DFT results

| Crystal | Space group | Case | Functional | Remark | Volume [Å³/atom] | measured |
|---|---|---|---|---|---|---|
| In5GaP5As | P3m1 | -1% biaxial strain in the (11-20) plane | GFN1-xTB (tight binding) | - | 25.7 | - |
| Ca3ZnAg2 | P4/mmm | - | TM | - | 24.3 | - |
| gallium phosphate | I-4, #82 | - | DFT-r2SCAN | - | 15.0 | GaPO4 (P3121): volume 12.60 Å³/atom (173 K, diffraction) |
| AgInTe2O8 | C2/m, #12 | (001) plane strained biaxially by +3% | PET-MAD-S 1.6 (machine-learned potential) | doubtful: it relaxed to a cell whose proportions differ from the given one's by over 8% | 16.4 | - |
| Mg3GeN | Pm-3m, #221 | - | MS2 | - | 15.2 | - |
| ordered In0.4Ga0.4Al0.2P | Imm2, #44 | - | DFT-r2SCAN | - | 22.4 | - |
| Zn3Ga3Te2SeI3 | P31m, #157 | - | optB88-vdW | - | 31.1 | - |
| GaAlTe2Se | Cm, #8 | - | DFT-HSE06 | - | 30.1 | - |
| RhNiAl2 | Fm-3m | - | r2SCAN+rVV10 | - | 12.6 | - |
| antimony | C2/m, #12 | - | rVV10 | - | 33.2 | Sb (R-3m): volume 29.96 Å³/atom (4 K, diffraction) |
| Ca2LaNbO6 | R3, #146 | (0001) plane strained biaxially by +1% | MACE-MPA-0 (machine-learned potential) | - | 15.0 | - |
| Au2In5Sn3 | P1 | - | HISS | - | 24.6 | - |
| dinickel boride | I4/mcm, #140 | (001) plane strained biaxially by +1% | DFT-HSE06 | - | 8.6 | unstrained Ni2B (I4/mcm): volume 8.82 Å³/atom (diffraction) |
| Zr4SnC2Se | P-6m2 | - | TPSS | - | 17.3 | - |
| titanium arsenide | P-6m2, #187 | (0001) plane strained biaxially by -2% | DFT-PBEsol | - | 16.6 | - |
| Ta3Nb3C4 | Amm2 | - | mBEEF | - | 11.8 | - |
| NbWSSe3 | P3m1, #156 | at 8 GPa | r2SCAN+rVV10 | - | 18.5 | - |
| MgY2F8 | C2/m, #12 | - | DFT-r2SCAN | - | 12.9 | - |
| ordered Sc0.2In0.8N | I-4m2, #119 | - | MS0 | - | 15.5 | - |
| Mg6GeO8 | Fm-3m | at 3 GPa | TPSS | - | 9.8 | - |
| Hf2MoPt | Fm-3m, #225 | - | DFT (LDA) | - | 17.0 | - |
| La2SbSe | C2/m | - | HSE03 | - | 31.7 | - |
| Ca5MgGe2O2 | Imm2 | - | DFT-PBEsol | - | 19.5 | - |
| Sc2GaN3 | Pmmm, #47 | - | DFT (LDA) | - | 10.4 | - |